Simulation summary

## full-Heusler LiIrGa2
PET-OMAD-S (machine-learned potential) results
cell volume per atom: 13.6 Å³ per atom
experimental value: volume 13.53 Å³/atom (diffraction)

## full-Heusler ZrNi2Sn
DFT-PBEsol results
cell volume per atom: 15.1 Å³ per atom
experimental value: volume 15.38 Å³/atom (diffraction)